DFT results

According to DFT-HSE06, lakargiite (ZrCaO3) has a theoretical minimum direct band gap of 5.68 eV.

Experimentally, CoP2 (P21/c) has a band gap of 0.34 eV (powder, temperature dependence of resistivity). At the RPBE level, CoP2 in #14 shows a theoretical minimum direct band gap of 0.48 eV.